Formula; Symmetry; Theory; Bulk modulus [GPa]; measured
Ruddlesden-Popper Ca₂MnO₄; I4₁/acd; r²SCAN; 158; -
Bi5TiNbWO15; Cc; r²SCAN; 63; -
Sc5WRu6; Cmmm; r²SCAN; 175; -
CdZn₂O₃; Cc; r2SCAN+rVV10; 137; -
La₂Pt₄ZnSi₃; P4̄m2; r2SCAN+rVV10; 152; -
W₇Mo₂₄Ge; Fm3̄m; r²SCAN; 279; -
Al₂TeS₂; I4₁md; r2SCAN+rVV10; 33; -
La₂Ir₃Ge₅; Ibam; r²SCAN; 141; -
Pr3PdPt8; R3m; r²SCAN; 161; -
ZnAlSbTe; R3m; r2SCAN+rVV10; 46; -
Th6Mn23-type Lu₆Fe₂₃; -; r2SCAN+rVV10; 133; -
Y3PtGe2; Pnma; r²SCAN; 83; -
MnB₄; Pnnm; r²SCAN; 280; MnB4 (monoclinic, Peierls-distorted, P21/c): bulk modulus = 254 GPa (synchrotron powder X-ray diffraction in diamond anvil cell)
SrCa2O3; P-3m1; r²SCAN; 107; -
V₂₀PdSi₄C₇; Cmm2; r²SCAN; 240; -
α-SnS; Pnma; r2SCAN+rVV10; 33; bulk modulus = 36.6 GPa (synchrotron powder XRD under pressure)
ZnGaPbBi3; Imm2; r2SCAN+rVV10; 41; -
PrCuO2; R-3m; r²SCAN; 114; -
Y2AgTe; Cmcm; r2SCAN+rVV10; 68; -
Na₂GeSe₃; P2₁/c; r²SCAN; 18; -
Bi₃SbTe₆; Cm; r2SCAN+D4; 27; -
Mn₂GaSbO₆; R3; r2SCAN+U; 168; -
Fe₃CoAl₄; P4/mmm; r²SCAN; 145; -
Ta₄C₃; R3m; r2SCAN+rVV10; 304; -
Rb₄B₉S₉; P1̄; r²SCAN; 15; -
Ba₆La₂Al₄O₁₅; Cc; r²SCAN; 94; -
Ti₂Be₂Ga; Cmmm; r²SCAN; 131; -
Mn24SnSi7O32F16; Cm; r2SCAN+U; 114; -
LiScSb; P4/nmm; r2SCAN+rVV10; 34; -
NaCl-type SrO; -; r²SCAN; 94; bulk modulus = 91.2 GPa (adiabatic)
NaScP₂S₆; P3̄1c; r²SCAN; 18; -
Pr₃Pd₄Ge₄; Immm; r²SCAN; 108; -